Simulation summary

ordered Ga0.5Al0.5As0.5Sb0.5 (Pmm2) (-1% biaxial strain parallel to (001)) was studied in LAK, where its theoretical E_g equals 0.61 eV. Within MS-B86bl, LaGa4 (I4/mmm) is found to have a theoretical E_g of 0.00 eV. VPtS2Se2 (P3m1) was studied in PBEsol+DMFT, where its theoretical E_g equals 0.00 eV. In the lab, AgInTe2 (I-42d) shows a band gap of 0.96 eV. Within MS2, AgInTe2 (I-42m) is found to have a theoretical E_g of 1.25 eV. In the lab, FePt (P4/mmm) shows a band gap of 0 eV (metallic, no gap). Within r²SCAN+rVV10, FePt (Amm2) is found to have a theoretical E_g of 0.00 eV. Sc2Si2O7 (P21/c) was studied in HSE06, where its theoretical E_g equals 6.64 eV. Within DD-r²SCANH, Na2LiRhCl6 (R3) (-0.8% uniaxial strain along [0001]) is found to have a theoretical E_g of 5.62 eV. Within HSE06, BCuGaNaO4 (I-4) is found to have a theoretical E_g of 2.41 eV. Within HSE06, Be4O3S (P-43m) is found to have a theoretical E_g of 3.99 eV. In the lab, Ca3GeO (Imma) at ambient pressure shows a band gap of 0.8 eV (powder, diffuse reflectance). cubic antiperovskite Ca3GeO (Pm-3m) (at 2 GPa) was studied in r²SCAN, where its theoretical E_g equals 0.20 eV. Within HSE06, Ga2MgO4 (Cmcm) is found to have a theoretical E_g of 4.68 eV. Au2Br6LaRb (R3) was studied in GW (G₀W₀@HSE06), where its theoretical E_g equals 1.65 eV.